DFT results

B5N2P2As (I-4m2) by BLYP (remark: doubtful: it includes the strain energy of another functional's geometry) => formation energy -0.19 eV per atom
InS (Pnnm), -1.2% isotropic strain within the (100) plane by r2SCAN => volume 24.9 Å³ per atom; vs experimental value: unstrained InS (Pnnm): volume = 23.29 Å³/atom (diffraction)
Ni₅Sn (Cmmm) by LDA => magnetic moment 0.11 μB per atom
CrMo2Os6Si3 (Immm) by LDA (remark: doubtful: it includes the strain energy of another functional's geometry) => formation energy -0.03 eV per atom
Ba₃MoO₆ (C2/m), +1.5% isotropic strain within the (001) plane by r2SCAN+D3(BJ)-ATM => mean electronic relative permittivity 4.453, long-wavelength refractive index (mean over directions) 2.110
MnFe₂Ga₃ (Cmmm) by r2SCAN+rVV10 => formation energy -0.18 eV per atom
CaAg₅In (I4̄m2) by LDA => formation energy -0.21 eV per atom
YScB₄ (P6/mmm) by LDA (VWN) => density of states within about 0.2 eV of the Fermi level 0.327 states/eV per atom
LaScCu₂O₂Te₂ (P4mm) by BLYP+U => volume 20.4 Å³ per atom
ordered PbGe₀.₇₅Sn₀.₂₅ (R3m) by rev-vdW-DF2 => volume 35.4 Å³ per atom
NbTiSi (I4/mmm), on the lattice of ZrTiSi by HSE06 => lowest optical phonon at the zone centre (negative if imaginary) 98.18 cm⁻¹
Pb₆SSe₅ (C2/m) by TPSS => calculated smallest direct gap 0.410 eV
spinel CdIn2O4 (Fd-3m), +2.4% biaxial strain in the (111) plane, other dimensions held by HSE06 => mean distance to the nearest neighbour 2.213 Å, shortest distance from Cd to its first shell of neighbours 2.230 Å, longest distance from Cd to its first shell of neighbours 2.254 Å
TaMoRu₃Ag₃ (P6̄m2) by BLYP (remark: doubtful: it includes the strain energy of another functional's geometry) => formation energy 0.36 eV per atom
ordered Sn₀.₅Ge₀.₅Se₀.₅S₀.₂₅Te₀.₂₅ (Pm) by rev-vdW-DF2 => hole mass (harmonic mean over directions) 0.315 m_e, shear modulus (Hill average) 15.97 GPa, Young's modulus (Hill average) 39.73 GPa, highest zone-centre vibration of the computed cell 256.6 cm⁻¹, energy of mixing from Sn2Ge2Se3Te and Sn2Ge2S3Te in the Pm structure -2.468 meV/atom, Poisson's ratio (Hill average) 0.244
FePd₂Cu (P4/mmm), under uniaxial strain of +0.75% in the [001] direction by HSE06 (remark: doubtful: the cells may be in different spin or electronic states, so their differences needn't come from the stated change) => lowest optical phonon at the zone centre (negative if imaginary) -141.8 cm⁻¹